Simulation summary

In the lab, CaZn2Ge2 (I4/mmm) shows a volume of 19.23 Å³/atom (diffraction). Calculations on CaZn$_2$Ge$_2$ in C2/m, no. 12 with r2SCAN meta-GGA yield a volume per atom of 19.1 A^3/atom. With r2SCAN+rVV10, we obtain for Mn$_2$ZnAl$_6$Sb$_6$Te$_3$ in P31m, no. 157 a volume per atom of 29.4 A^3/atom. With r2SCAN meta-GGA, we obtain for Li5Lu3HfPt12Be51 in Pmm2 a ρ$_{calc}$ of 8.13 g/cc, a cohesive energy of 4.50 eV per atom and a total DOS at the Fermi energy of 0.01 per eV per atom. With r2SCAN+rVV10, we obtain for Cs2CdTe2 in Ibam (temperature: 300) a largest eigenvalue of κ$_{lat}$ (r2SCAN, phonon BTE, T = 300 K) of 0.96 W/mK, an isotropic average of the lattice thermal conductivity tensor at 300 K without isotopic disorder (phonon Boltzmann equation, r2SCAN meta-GGA) of 0.63 W/mK, a four-phonon contribution to the total scattering rate of heat-carrying phonons at 300 K (BTE, r2SCAN) of 12.0 %, a cutoff MFP giving half of the total lattice thermal conductivity at 300 K by the BTE with the r2SCAN meta-GGA of 12.6 nm, a BTE-calculated LTC along the a axis at 300 K using r2SCAN of 0.51 W/mK and a κ$_L$ along b at 300 K (r2SCAN, phonon BTE) of 0.41 W/mK.